{"formula": "WAl", "sg": "Cmmm", "xc": "CHGNet 0.3.0 (machine-learned potential)", "cell volume per atom [Å³/atom]": 16}
{"formula": "BiRuO3", "sg": "R3m", "xc": "DFT-r2SCAN", "cell volume per atom [Å³/atom]": 13}
{"formula": "Pt (platinum)", "sg": "Fm-3m", "xc": "DFT (LDA)", "cell volume per atom [Å³/atom]": 15, "observed": "volume = 15.08 Å³/atom (diffraction)"}
{"formula": "γ-copper monoiodide", "sg": "F-43m", "case": "-2% biaxial strain in the (111) plane", "xc": "RPBE+U", "cell volume per atom [Å³/atom]": 30, "observed": "unstrained CuI (F-43m): volume = 27.74 Å³/atom (diffraction)"}
{"formula": "SiC (carborundum)", "sg": "P-6m2", "case": "-1% uniaxial strain along [1-100]", "xc": "rev-vdW-DF2", "remark": "doubtful", "hole eff. mass (directional harmonic avg.) [m_0]": 0.730, "observed": "unstrained SiC (4H, P63mc): hole mass = 1 m_e (density-of-states)"}
{"formula": "Zn2Ga3AlO8", "sg": "R-3m", "case": "+1.5% biaxial strain in the (0001) plane", "xc": "DFT-PBEsol", "remark": "doubtful", "hole eff. mass (directional harmonic avg.) [m_0]": 1.408}
{"formula": "Si2CGe", "sg": "I-42d", "case": "+2% biaxial strain in the (001) plane", "xc": "PBE0@PBE", "computed band gap [eV]": 1.4}
{"formula": "Ni2ZrGeN4", "sg": "Cm", "case": "on the lattice of Pb2ZrGeN4", "xc": "DFT-PBEsol", "magnetic moment [Bohr magnetons per atom]": 0.1}
{"formula": "ZnCoF4", "sg": "Cmmm", "xc": "mBJ", "maximum spin magnetic moment on a single atom [Bohr magnetons]": 2.858}
{"formula": "PtMoSe2Te2", "sg": "P3m1", "xc": "DFT-PBE", "density of states N(E) averaged over approximately EF ± 0.2 eV [states/eV per atom]": 0.467}
{"formula": "Re2VS4Se2", "case": "sheet, +1% biaxial strain in its plane", "xc": "DFT-PBEsol", "average nearest-neighbor distance ⟨dNN⟩ [Å]": 2.376, "distance between the outermost atomic planes [Å]": 3.192, "shortest S–neighbor distance in the first coordination shell [Å]": 2.322, "longest S–neighbour distance in the first coordination sphere [Å]": 2.422}
{"formula": "MgCdZn2Te4", "sg": "Cm", "case": "+2.25% biaxial strain in the (001) plane", "xc": "DFT-PBE", "hole eff. mass (directional harmonic avg.) [m_0]": 0.214, "strain energy per atom [meV per atom]": 5.422, "mean in-plane normal stress in the tension-positive convention [GPa]": 1.229}